Simulation summary

## powellite (calcium molybdate), iron substituting for calcium, 1-in-4 replacement
BLYP results
remark: doubtful
calculated largest E_g near the Fermi energy: 1.899 eV
experiment: undoped CaMoO4 (I41/a): band gap = 4.76 eV (single crystal, optical absorption edge)

## La4N2O3 (space group C2/m)
DFT-PBEsol results
K_0: 93 GPa